vdW-DF-cx run on Mg(OH)₂·H₂O in C2 finished: cell volume per atom = 8 Å3/atom
r2SCAN+U run on lithium cobalt arsenate in Cmcm finished: E_f = -1.7 eV per atom
DFT (PBE) run on KMnP in P4/nmm finished: calculated band gap = 0.0 eV
r2SCAN meta-GGA run on NdCuSi in P-6m2 finished: cell volume per atom = 20 Å3/atom [experimental value: NdCuSi (P63/mmc): volume 20.01 Å³/atom (diffraction)]
r2SCAN+rVV10 run on CuZn(OH)₄ in Pm finished: cell volume per atom = 8 Å3/atom
HSE06 hybrid DFT run on CsBiF₄ in P6₃/mmc finished: calculated band gap = 6.3 eV
r2SCAN+rVV10 run on KCuS in Cmcm finished: net spin moment = 0.0 μB per atom
r2SCAN+D4 run on bismuth antimonide in Pnma, no spin finished: E_f = 0.0 eV per atom
r2SCAN meta-GGA run on MnGeTeO₆ in P4₂nm finished: modulus of elasticity in shear = 93 GPa, Young's modulus = 241 GPa
DFT (PBE) run on ScTi3B4N2 in R-3m finished: bulk modulus B0 = 246 GPa
r2SCAN+rVV10 run on Hf3Se2S4 in C2/m finished: E_f = -1.7 eV per atom
HSE06 hybrid DFT run on BaPb₂MgF₈ in P4mm finished: net spin moment = 0.0 μB per atom
DFT (PBE) run on dicalcium ferrite in Ima2 finished: net spin moment = 0.0 μB per atom
r2SCAN meta-GGA run on sodium manganese dioxide in I4₁/a finished: maximal altermagnetic spin-splitting energy = 0.38 eV, average AM spin splitting = 0.126 eV, energy by which the lowest altermagnetic ordering is favored over its best non-AM competitor = 0.0 meV per magnetic atom
r2SCAN+rVV10 run on LuHBr2 in P63/mmc finished: mass per unit volume = 6.67 g/cm^3, formation energy ΔEcp relative to the most competing phases = -33 meV per atom, cohesive energy per atom = 4.14 eV per atom
r2SCAN meta-GGA run on LuScIrZn in P4/nmm finished: net spin moment = 0.0 μB per atom
PBEsol, harmonic run on CsThBrCl4 in Pnma finished: softest optical mode frequency at q = 0 in GGA-PBEsol (negative if unstable) = -17 cm⁻¹, PBEsol maximum zone-center phonon frequency without the nonanalytic term = 290 cm⁻¹, minimum phonon wavenumber over wave vectors that double the unit cell (DFT-PBEsol, negative when imaginary) = -15 cm⁻¹, PBEsol frequency of the most unstable phonon mode (negative, or 0 if no mode is unstable) = -17 cm⁻¹, upper edge of the PBEsol phonon spectrum = 311 cm⁻¹
DFT (PBE) run on Ti₆CSb₂N in Fm3̄m finished: E_f = -0.7 eV per atom
r2SCAN meta-GGA run on δ-YDS in Pnma finished: calculated smallest direct gap = 5.95 eV
r2SCAN meta-GGA run on Co₄Si in R3̄m finished: mass per unit volume = 8.16 g/cm^3, formation energy ΔEcp relative to the most competing phases = 20 meV per atom, cohesive energy per atom = 4.89 eV per atom, electronic density of states at the Fermi level N(EF) = 0.77 per eV per atom
r2SCAN meta-GGA run on V₄MnRu₄Sn in R3̄m finished: mass per unit volume = 9.29 g/cm^3, cohesive energy per atom = 5.29 eV per atom, electronic density of states at the Fermi level N(EF) = 1.09 per eV per atom
r2SCAN+U run on Li₂FeF₄ in C2/m finished: mass per unit volume = 3.24 g/cm^3
r2SCAN meta-GGA run on CmB₃C₃ in Pm3̄n finished: modulus of elasticity in shear = 196.1 GPa, Young's modulus = 470 GPa
r2SCAN meta-GGA run on Rb₄Pb₃P₄S₁₅ in P1 finished: calculated smallest direct gap = 2.60 eV
r2SCAN meta-GGA run on LiCo2Mn3O8 in Cm finished: cell volume per atom = 10 Å3/atom
r2SCAN+rVV10 run on Rb3VSe4 in Pnma finished: modulus of elasticity in shear = 8 GPa, Young's modulus = 22 GPa
r2SCAN+rVV10 run on BiSb₃O₈ in C2 finished: cell volume per atom = 13 Å3/atom
r2SCAN+rVV10 run on CsPaO₃ in Pm3̄m finished: net spin moment = 0.0 μB per atom
r2SCAN+U run on K₄CoMo₄O₁₅ in P3̄ finished: E_f = -2.1 eV per atom
r2SCAN meta-GGA run on Mg2SiO4 in Imma finished: electronic dielectric permittivity εel (r2SCAN meta-GGA) = 2.93
DFT (PBE) run on LiReO4 in R3m finished: net spin moment = 0.0 μB per atom
r2SCAN meta-GGA run on Cs₂PbBi₂ in Ibam finished: calculated smallest direct gap = 0.47 eV